Computed values

| Formula | Space group | System | lab value | Method | Remark | Volume [Å³ per atom] |
|---|---|---|---|---|---|---|
| trigonal Cu3MoTi2 | P3m1 | under an applied pressure of 15 GPa | - | DFT (PBEsol) | - | 12.7 |
| rhombohedral Mn4WVHf2 | R-3m | - | - | DFT (PBEsol) | - | 13.6 |
| SrMgH4 | P4/mmm | - | - | PET-OMat-S (machine-learned potential) | - | 12.6 |
| rhombohedral Bi2Se3 | R-3m | - | volume 28.38 Å³/atom (diffraction) | GFN1-xTB (tight binding) | - | 25.7 |
| orthorhombic Bi2TiS6 | Fdd2 | - | - | DFT (LDA) | doubtful: it relaxed to a cell whose proportions differ from the given one's by over 8% | 27.8 |
| rhombohedral HfBaH6 | R-3m | - | - | DFT (r2SCAN) | - | 9.2 |
| β-Si3N4 | - | +1% (0001) biaxial strain | unstrained Si3N4 (P63/m): volume 10.40 Å³/atom (295 K, diffraction) | PBEsol+D3(BJ) | - | 10.6 |
| monoclinic AlGa2In3P6 | Cm | - | - | DFT (LDA) | - | 22.2 |